Simulation summary

GeZnO<sub>2</sub> (Cmmm, #65) by r²SCAN → volume 15 Å³/atom
Ti<sub>3</sub>SiGe<sub>4</sub> (P-43m, #215), on the lattice of Sn3SiGe4 by HSEsol → computed smallest direct gap 0.395 eV
SnSi4C5 (I-4m2) by GGA-PBEsol (remark: doubtful) → hole mass (harmonic mean over directions) 0.528 m_e
ZnSnCdO<sub>3</sub> (Pmm2, #25) by GGA-PBEsol → hole mass (harmonic mean over directions) 0.948 m_e
NiPd<sub>3</sub>Co<sub>2</sub>Fe<sub>2</sub> (P2/m, #10), +1.6% biaxial strain in the (001) plane, other dimensions held by PW91 → density of states within about 0.2 eV of the Fermi level 0.934 states/eV per atom, spin polarisation near the Fermi level -69.97 %, largest spin moment on one atom 3.099 μB, energy relative to the unstrained cell 8.949 meV/atom, mean in-plane stress, positive in tension 6.532 GPa
simple cubic tin by PW91 → density of states within about 0.4 eV of the Fermi level 0.584 states/eV per atom, highest zone-centre vibration of the computed cell 108.2 cm⁻¹
Al3PAs2 (P3m1), +4.5% shear strain between [11-20] and [0001] by HSE06+D3(BJ) → computed smallest direct gap 2.748 eV
Zn<sub>3</sub>Ru<sub>8</sub>Eu (I4<sub>1</sub>/amd, #141) by PBE+U → energy of formation 0.1 eV/atom
NbTaLa<sub>2</sub>O<sub>8</sub> (C2, #5) by HSE06@PBE → computed band gap 5.8 eV
Al<sub>3</sub>Sc<sub>2</sub>YN<sub>6</sub> (C2/m, #12), -2% biaxial strain in the (001) plane by GGA-PBEsol → longest distance from Y to its first shell of neighbours 2.261 Å, strain normal to the (001) plane 0.831 %
CoNiY<sub>2</sub>O<sub>6</sub> (P-6m2, #187) by MACE-MPA-0 (machine-learned potential) (remark: not the ground state; without LO-TO splitting) → top optical phonon 726 cm-1
hexagonal diamond silicon by GGA-PBEsol → lowest optical phonon at the zone centre (negative if imaginary) 94.04 cm⁻¹
In₂GaAlSb₄ (Pm), -0.8% equibiaxial strain in (100) by HSE06@PBE → computed band gap 0.8 eV
nickel monoaluminide (NiAl) (Pnma, #62) by GGA-PBEsol → density 5.954 g/cm³, mean distance to the nearest neighbour 2.440 Å, lattice constant a 4.710 Å, lattice constant b 4.099 Å, lattice constant c 4.951 Å, mean distance from the Al site to its 6 nearest neighbours 2.493 Å; vs experimental value: NiAl (Pm-3m): density = 5.86 g/cm³
rutile stannic oxide (P4<sub>2</sub>/mnm, #136) by r²SCAN → bulk modulus 208 GPa; vs experimental value: bulk modulus = 211.73 GPa (rutile, 298 K, isothermal, Hill average from single-crystal constants, ultrasonic pulse)
TiMg<sub>4</sub>SiO<sub>8</sub> (P3m1, #156) by rigid-ion Morse (force field) → lowest optical phonon at the zone centre (negative if imaginary) 69.69 cm⁻¹
TiScLa<sub>2</sub>O<sub>6</sub> (Pm, #6) by PET-OMat-S (machine-learned potential) → volume 16 Å³/atom
rutile NbO2 (P42/mnm) by r²SCAN → density of states within about 0.2 eV of the Fermi level 0.468 states/eV per atom
AlScGaInO<sub>6</sub> (Cm, #8), at 5 GPa by GGA-PBEsol → computed band gap 2.7 eV
CuGaO2 (I4mm), at 16 GPa by PBE+D3(BJ) → volume 11 Å³/atom; vs experimental value: CuGaO2 (R-3m) at ambient pressure: volume = 11.32 Å³/atom (diffraction)
CrFeKF<sub>6</sub> (Imma, #74) by r²SCAN → largest spin moment on one atom 3.730 μB
In3GaTe2S2 (P3m1), +0.75% biaxial strain in the (0001) plane by r²SCAN → mean electron mass 0.14 m_e
WHf<sub>2</sub> (Cmmm, #65) by PET-MAD-S 1.6 (machine-learned potential) → bulk modulus 115 GPa
LaAl3C3 (P63/mmc), +1.2% biaxial strain in the (0001) plane by SevenNet-0 (machine-learned potential) → energy relative to the unstrained cell 3.268 meV/atom, mean in-plane stress, positive in tension 3.197 GPa
Ga<sub>3</sub>P<sub>2</sub>As (P3m1, #156), +3% shear strain between [11-20] and [0001] by GLLB-SC → hole mass (harmonic mean over directions) 0.206 m_e
L12 PdCu3 (Pm-3m) by GGA-PBE → volume 13 Å³/atom; vs experimental value: volume = 12.56 Å³/atom (diffraction)
alpha-cobalt(II) sulfate, +1.2% biaxial strain in the (100) plane by SevenNet-0 (machine-learned potential) → volume 12 Å³/atom; vs experimental value: unstrained CoSO4 (Pnma): volume = 11.45 Å³/atom (diffraction)
InOBr (Pmmn), +1.5% uniaxial strain along [010] by PBE+D3(BJ) → volume 22 Å³/atom
3R-MoSe2 (R3m), +1.5% biaxial strain in the (0001) plane, other dimensions held by r2SCAN0 → computed band gap 2.0 eV; vs experimental value: MoSe2 (R3m): optical gap = 1.54 eV (nanostructure, 1 layer, photoluminescence)
fcc titanium by WC → density of states within about 0.2 eV of the Fermi level 1.653 states/eV per atom, mean Fermi velocity 3.561 10⁵ m/s, elastic constant C11 128.6 GPa, elastic constant C12 112.9 GPa, elastic constant C44 62.44 GPa
ordered SnS<sub>1.25</sub>Se<sub>0.75</sub> (P3m1, #156) by optB88-vdW (remark: doubtful: it includes the strain energy of another functional's geometry) → energy of formation -0.2 eV/atom
Pt<sub>6</sub>Ge<sub>2</sub>Si (P-6, #174), -2.4% biaxial strain in the (11-20) plane by GGA-PBEsol → computed band gap 0.0 eV